Computed values

Calculations on a Cl substitutional on Se (site 1 of 4) in monoclinic Pb7 S3 Se4 (space group Cm, #8) (sublattice concentration 1/12) with SG4 (remark: doubtful: it includes the strain energy of another functional's geometry) yield a substitution energy of -0.2 eV.

Calculations on a neutral N-on-C antisite defect in trigonal C1 Hf4 N5 Ti2 (space group P3m1, #156) (48-atom supercell) with r2SCAN yield a mean outward shift of the defect site's first shell of neighbours of 0.009 Å and a largest shift of a host atom of 0.026 Å.

Calculations on a S substitutional on O (site 2 of 3) in Sr2MnGe2O7 melilite (sublattice concentration 1/28) with HSE06 yield a calculated widest gap near the Fermi level of 3.260 eV, a calculated gap between filled and empty levels of 3.260 eV, a net spin moment of the cell of 20 μB and a largest spin moment on one atom of 4.256 μB. Measurements on undoped Sr2MnGe2O7 (P-421m) find a band gap of 3.5 eV (powder, diffuse reflectance).

Calculations on orthorhombic Ba1 Br4 Mg2 S4 Sr3 (space group Amm2, #38) with r2SCAN (remark: doubtful) yield a mean electron effective mass of 0.42 electron masses.

With PBEsol, we obtain for tetragonal Au1 In4 Pd1 (space group P4/mmm, #123) (remark: without LO-TO splitting) a highest zone-center phonon frequency of 168 cm⁻¹.

Calculations on FeCu2Pt2Pd4 (space group Imm2) with PBEsol yield a formation energy of -0.1 eV per atom.

Calculations on monoclinic C8 Mg1 Sr3 (space group Cm, #8) with PET-OMat-S (machine-learned potential) yield a highest zone-centre vibration of the computed cell of 1887 cm⁻¹.

Calculations on the (001) cubic Pd12 W1 surface (space group Im-3, #204) (3.7 Å thick film) with HSE06 (remark: doubtful: it includes the strain energy of another functional's geometry) yield a surface energy of 1.6 J/m².